When Pb2NI in R-3m, rhombohedral is calculated with DFT-PBE (remark: without LO-TO splitting), the top zone-centre optical mode is 281 cm⁻¹. We ran PET-OMat-S (machine-learned potential) on HfSi2Ge3 in P3m1 (remark: without LO-TO splitting) and found that its top zone-centre optical mode is 360 cm⁻¹. When ordered In0.5Sc0.5N in P3m1, trigonal (on the lattice of InAlN2) is calculated with DFT-PBEsol (remark: without LO-TO splitting), the top zone-centre optical mode is 685 cm⁻¹. We ran DFT-PBEsol on indium gallium aluminum phosphide (InGaAlP3) in P3m1, trigonal (+1% biaxial strain in the (0001) plane) (remark: without LO-TO splitting) and found that its top zone-centre optical mode is 427 cm⁻¹. We ran SevenNet-l3i5 (machine-learned potential) on InGaAl2S6 in R3 (remark: without LO-TO splitting) and found that its top zone-centre optical mode is 359 cm⁻¹. When ordered Cs0.5K0.5 in Pm-3m, cubic (-2% biaxial strain in the (001) plane) is calculated with PET-OMat-S (machine-learned potential) (remark: without LO-TO splitting), the top zone-centre optical mode is 51 cm⁻¹. We ran DFT (LDA) on PbSiGe2 in P3m1, trigonal (remark: without LO-TO splitting) and found that its top zone-centre optical mode is 367 cm⁻¹. When yttrium scandium indium nitride (Y2ScInN4) in C2/m, monoclinic (-2.4% uniaxial strain along [001]) is calculated with DFT-PBEsol (remark: without LO-TO splitting), the top zone-centre optical mode is 580 cm⁻¹. We ran DFT-PBE on Ga2AlPAs2 in P3m1, trigonal (+1% biaxial strain in the (0001) plane, other dimensions held) (remark: without LO-TO splitting) and found that its top zone-centre optical mode is 408 cm⁻¹. When a 2D slab of carbon (C) (+1.2% biaxial strain in its plane) is calculated with GFN1-xTB (tight binding) (remark: without LO-TO splitting), the top zone-centre optical mode is 1429 cm⁻¹. We ran DFT (LDA) on HfSi in Cmmm (remark: without LO-TO splitting) and found that its top zone-centre optical mode is 324 cm⁻¹. We ran SevenNet-l3i5 (machine-learned potential) on Ru4SiPb in P-6m2, hexagonal (remark: without LO-TO splitting) and found that its top zone-centre optical mode is 220 cm⁻¹. When 1T-titanium diselenide in P-3m1, trigonal (-2.4% biaxial strain in the (0001) plane, other dimensions held) is calculated with r2SCAN+rVV10 (remark: without LO-TO splitting), the top zone-centre optical mode is 322 cm⁻¹. We ran DFT-PBE on wurtzite InN in P63mc (remark: without LO-TO splitting) and found that its top zone-centre optical mode is 539 cm⁻¹. As measured, InN (F-43m) has a highest zone-centre phonon of 457 cm⁻¹ (film, Raman scattering). When w-boron nitride (-3% uniaxial strain along [0001]) is calculated with DFT (LDA) (remark: without LO-TO splitting), the top zone-centre optical mode is 1164 cm⁻¹. Experimentally, unstrained BN (hexagonal, AA' stacking, P63/mmc) has a highest zone-centre phonon of 1366 cm⁻¹ (Raman spectroscopy). We ran DFT (LDA) on wurtzite aluminum antimonide in P63mc, hexagonal (+0.75% biaxial strain in the (0001) plane) (remark: without LO-TO splitting) and found that its top zone-centre optical mode is 322 cm⁻¹. Measurements on unstrained AlSb (F-43m) find a highest zone-centre phonon of 319 cm⁻¹ (infrared reststrahlen reflectivity). We ran PBEsol+D3(BJ) on CdI2-type magnesium chloride (+1% biaxial strain in the (0001) plane) (remark: without LO-TO splitting) and found that its top zone-centre optical mode is 364 cm⁻¹. When lithium copper bromide (LiCuBr2) in Pmn21, orthorhombic is calculated with DFT-PBEsol (remark: without LO-TO splitting), the top zone-centre optical mode is 338 cm⁻¹. When Cs2IBr in Fm-3m (+1.6% biaxial strain in the (001) plane) is calculated with LAK (remark: without LO-TO splitting), the top zone-centre optical mode is 73 cm⁻¹. When strontium calcium manganese oxide (SrCaMn2O6) in Fm-3m, cubic is calculated with MACE-MPA-0 (machine-learned potential) (remark: not the ground state; without LO-TO splitting), the top zone-centre optical mode is 548 cm⁻¹. We ran PBE+D3(BJ) on tin ditelluride (SnTe2) in P-3m1, trigonal (remark: without LO-TO splitting) and found that its top zone-centre optical mode is 146 cm⁻¹. When marcasite iron ditelluride (+2% uniaxial strain along [010]) is calculated with DFT-PBE (remark: without LO-TO splitting), the top zone-centre optical mode is 261 cm⁻¹. We ran PET-MAD-S 1.6 (machine-learned potential) on NaHgAsS3 in Cc (remark: without LO-TO splitting) and found that its top zone-centre optical mode is 362 cm⁻¹. We ran SCAN on GaBP2 in P3m1, trigonal (remark: without LO-TO splitting) and found that its top zone-centre optical mode is 701 cm⁻¹.